{"formula": "CaPd2Si2", "sg": "I4/mmm", "case": "at 6 GPa", "xc": "GGA-PBEsol", "computed E_gap [eV]": 0.0}
{"formula": "RuCo7", "sg": "P4/mmm", "xc": "WC", "computed E_gap [eV]": 0.0}
{"formula": "CsCu2Br3", "sg": "Cmcm", "case": "at 3 GPa", "xc": "HSEsol", "computed E_gap [eV]": 3.1, "experiment": "CsCu2Br3 (Cmcm) at ambient pressure: optical gap 3.89 eV (powder, photoluminescence excitation peak at room temperature)"}
{"formula": "Sb2Se2Te", "sg": "R-3m", "xc": "HSE03", "computed E_gap [eV]": 0.4}
{"formula": "Li2ZrF6", "sg": "P-31m", "xc": "HSE06@PBE", "computed E_gap [eV]": 9.5}
{"formula": "Mo3ReSe8", "sg": "Pmm2", "xc": "DFT-LDA", "computed E_gap [eV]": 0.0}
{"formula": "AuCu3-type YIn3", "sg": "Pm-3m, cubic", "xc": "LDA (VWN)", "computed E_gap [eV]": 0.0, "experiment": "band gap 0 eV (L1_2, a metal, no gap)"}
{"formula": "Ta3Si3C5", "sg": "Cm", "xc": "GGA-PBEsol", "computed E_gap [eV]": 0.0}
{"formula": "GaAl4Sb5", "sg": "Imm2", "xc": "HSE06@PBE", "computed E_gap [eV]": 1.5, "experiment": "Al0.8Ga0.2Sb (alloy, F-43m): band gap 1.49 eV (300 K, cast ingot, p-type 8.6e17 to 2.8e18 cm-3, optical)"}
{"formula": "In2AlPAs2", "sg": "Imm2, orthorhombic", "case": "[010]–[001] shear strain: +3%", "xc": "HSE06@PBE", "computed E_gap [eV]": 1.2}
{"formula": "LaRu2P2", "sg": "I4/mmm, tetragonal", "case": "-1.2% isotropic strain within the (110) plane", "xc": "WC", "computed E_gap [eV]": 0.0, "experiment": "unstrained LaRu2P2 (I4/mmm): band gap 0 eV (a metal, no gap)"}
{"formula": "FeNiSSe", "sg": "Pmm2, orthorhombic", "case": "(001) in-plane biaxial strain of +2%, no out-of-plane cell relaxation", "xc": "rev-vdW-DF2", "computed E_gap [eV]": 0.0}
{"formula": "WMoTeSe3", "sg": "P1, triclinic", "xc": "rVV10", "remark": "doubtful: it relaxed to a cell whose proportions differ from the given one's by over 8%", "computed E_gap [eV]": 0.8}
{"formula": "Fe4CoO5", "sg": "I4/mmm", "xc": "GGA-PBEsol", "computed E_gap [eV]": 0.0}
{"formula": "cadmium difluoride", "case": "nanosheet, ε_biax = +1% in plane", "xc": "PW91", "computed E_gap [eV]": 3.9}
{"formula": "CdSnMgO3", "sg": "Pmm2, orthorhombic", "xc": "GGA-PBE", "computed E_gap [eV]": 0.6}
{"formula": "K2BaSnO4", "sg": "C2/m, monoclinic", "case": "+3.6% isotropic strain within the (100) plane", "xc": "GGA-PBEsol", "computed E_gap [eV]": 1.4}
{"formula": "Li2CuSb", "sg": "F-43m", "case": "+2% biaxial strain in the (001) plane", "xc": "HSE", "computed E_gap [eV]": 0.8}
{"formula": "zinc-blende ZnTe", "case": "pressurized to 4 GPa", "xc": "GW (G0W0 from PBE)", "computed E_gap [eV]": 2.2, "experiment": "ZnTe (zinc blende, F-43m) at ambient pressure: band gap 2.25 eV"}
{"formula": "Ba2RuNbO6", "sg": "P4/mmm, tetragonal", "case": "ε_[110] = +2%, uniaxial", "xc": "r²SCAN", "computed E_gap [eV]": 0.0}
{"formula": "LaBiGa2O6", "sg": "P-3m1, trigonal", "xc": "GGA-PBE", "computed E_gap [eV]": 2.3}
{"formula": "barium fluorohydride", "sg": "F-43m, cubic", "xc": "PBE0", "computed E_gap [eV]": 5.8}
{"formula": "Na2PdAs2", "sg": "Cmcm, orthorhombic", "xc": "HSE06@PBE", "remark": "doubtful: the step to a band edge, which was taken from another method's bands, may not hold here", "computed E_gap [eV]": 1.0}
{"formula": "Au4Ag5Sn3", "sg": "P3m1, trigonal", "xc": "vdW-DF-cx", "computed E_gap [eV]": 0.0}
{"formula": "GaAlBP3", "sg": "C2221", "case": "+4.5% shear strain between [010] and [001]", "xc": "GGA-PBE", "computed E_gap [eV]": 1.1}
{"formula": "C54 titanium digermanide", "sg": "Fddd, orthorhombic", "case": "ε_[010] = +1.5%, uniaxial", "xc": "GGA-PBEsol", "computed E_gap [eV]": 0.0, "experiment": "unstrained TiGe2 (Fddd): band gap 0 eV (metallic, no gap)"}
{"formula": "Ag2Cu3NiSn2", "sg": "R3m, rhombohedral", "case": "pressurized to 3 GPa", "xc": "AM05", "computed E_gap [eV]": 0.0}
{"formula": "Rb2Ca2AsSb", "sg": "P4mm", "xc": "HSE06@PBE", "computed E_gap [eV]": 2.1}
{"formula": "Cu2SiP2", "sg": "Pmmm, orthorhombic", "xc": "r2SCAN+rVV10", "computed E_gap [eV]": 0.0}
{"formula": "SnC8Si", "sg": "P1, triclinic", "xc": "rev-vdW-DF2", "computed E_gap [eV]": 0.0}
{"formula": "NaAuBr3", "sg": "C2/m", "case": "+2.25% shear strain between [001] and [010]", "xc": "HSE", "remark": "doubtful: the step to a band edge, which was taken from another method's bands, may not hold here", "computed E_gap [eV]": 0.8}
{"formula": "W3GeSi5", "sg": "Cm, monoclinic", "case": "ε_[010] = +3%, uniaxial", "xc": "revTPSS", "computed E_gap [eV]": 0.0}